{"compound": "ordered Sr2Mo0.5W0.5CrO6", "space_group": "I4/mmm, No. 139", "method": "SCAN", "remark": "not the ground state; doubtful: the cell and its end members may not have kept one structure", "formation energy referenced to the P4/mmm phases of Sr2MoCrO6 and Sr2WCrO6 [meV atom⁻¹]": -9.160}
{"compound": "LiHS", "space_group": "Pmc21", "system": "neutral H vacancy (site 2 of 2), 24-atom cell, from the pure elements", "method": "SevenNet-0 (machine-learned potential)", "formation enthalpy [eV]": 1.18}
{"compound": "Si2CGe", "space_group": "Pmn21", "system": "(100) surface, 5.0 Å film", "method": "PET-OMat-S (machine-learned potential)", "surface energy per unit area [J/m2]": 0.91}
{"compound": "ordered Ga0.5Al0.5P0.5Sb0.5", "space_group": "Pmm2, No. 25", "system": "neutral Ga antisite on the Al site, vs. pure elements, 32 atoms/cell", "method": "DFT (LDA)", "remark": "doubtful: it includes the strain energy of another functional's geometry", "formation enthalpy [eV]": 0.27}
{"compound": "K4P2Sb", "space_group": "Cmcm, No. 63", "method": "r²SCAN+D3(BJ)", "density of states within about 0.4 eV of the Fermi energy [states/eV per atom]": 0.240}
{"compound": "ordered Zr0.5Ti0.5Si", "space_group": "Pmc2_1, No. 26", "system": "(010) face, d_slab = 5.2 Å", "method": "DFT-PBE", "density of states within about 0.2 eV of the Fermi energy [states/eV per atom]": 1.218}
{"compound": "BaSrTiSnO6", "space_group": "F-43m", "method": "SevenNet-l3i5 (machine-learned potential)", "V/N [Å^3/atom]": 13.5}
{"compound": "KNa2S4Sb", "space_group": "I-42m, No. 121", "method": "SevenNet-l3i5 (machine-learned potential)", "V/N [Å^3/atom]": 26.0}
{"compound": "Ge2P2Te", "space_group": "P-3m1, No. 164", "method": "PBE+D3(BJ)", "E_form [eV per atom]": 0.10}
{"compound": "CrIP", "space_group": "R3m, No. 160", "method": "rev-vdW-DF2", "V/N [Å^3/atom]": 22.3}
{"compound": "ordered AlP0.5Sb0.5", "space_group": "R3m, No. 160", "system": "(11-20) face, d_slab = 6.2 Å", "method": "DFT-PBE", "remark": "doubtful", "workfunction [eV]": 4.89}
{"compound": "titania(B)", "space_group": "C2/m, No. 12", "system": "(001) face, d_slab = 6.3 Å", "method": "DFT-PBEsol", "electron affinity [eV]": 4.40, "expt.": "TiO2 (phase not stated): electron affinity 3.9 eV"}
{"compound": "Cd3Hg3Be5ZnS12", "space_group": "P31m", "method": "DFT (LDA)", "average electron effective mass [mₑ]": 0.14}
{"compound": "HgCdSTe", "space_group": "R3m", "system": "(11-20) surface, 6.7 Å film", "method": "DFT-PBE", "surface energy per unit area [J/m2]": 0.17}
{"compound": "TaRu3", "space_group": "Pm-3m", "method": "DFT-r2SCAN", "lattice parameter a [Å]": 3.877, "mass density [g cm⁻³]": 13.79, "average distance from each atom to its closest neighbor [Å]": 2.742, "separation of the closest pair of atoms [Å]": 2.742}
{"compound": "ordered Bi2S1.5Te1.5", "space_group": "Cm, No. 8", "method": "DFT-HSE06", "theoretical band gap [eV]": 0.84, "expt.": "Bi2S1.5Te1.5 (alloy, R-3m): band gap 0.2 eV (ARPES at 10-80 K)"}
{"compound": "CdHgZnS3", "space_group": "P3m1", "system": "neutral Hg interstitial, under +2% of biaxial strain in the (0001) plane (on the ordered crystal's own axes), 24-atom cell", "method": "DFT-PBE", "greatest distance moved by any host atom [Å]": 0.818}
{"compound": "WC-type niobium mononitride", "space_group": "P-6m2, No. 187", "system": "(11-20) face, d_slab = 4.4 Å", "method": "DFT-PBE", "average distance from each atom to its closest neighbor [Å]": 2.112, "height difference between the highest and lowest nuclei in the film [Å]": 2.775, "separation of the closest pair of atoms [Å]": 2.066}
{"compound": "Hf2S3Se3Zr", "system": "ultrathin sheet", "method": "DFT-PBE", "theoretical largest E_g near the Fermi energy [eV]": 0.747, "theoretical energy gap between occupied and unoccupied states [eV]": 0.747}
{"compound": "S5SeW3", "system": "ultrathin sheet", "method": "DFT-PBE", "remark": "doubtful", "electron affinity [eV]": 3.51}
{"compound": "Hf2S6Zr", "space_group": "C2/m, No. 12", "system": "ultrathin sheet, 2L", "method": "PBE+D3(BJ)", "theoretical lowest direct bandgap [eV]": 1.167}
{"compound": "CuLiS", "space_group": "P6_3/mmc, No. 194", "system": "(11-20) face, d_slab = 3.9 Å", "method": "r²SCAN+D3(BJ)", "surface energy per unit area [J/m2]": 0.77}
{"compound": "ordered Mg0.5Cd0.5Cl2", "space_group": "C2/m, No. 12", "system": "ultrathin sheet, number of layers: 1", "method": "DFT-HSE06", "theoretical band gap [eV]": 5.69}
{"compound": "CaN2", "space_group": "I4/mmm", "system": "(100) surface, 7.1 Å film", "method": "DFT-PBEsol", "surface energy per unit area [J/m2]": 0.64}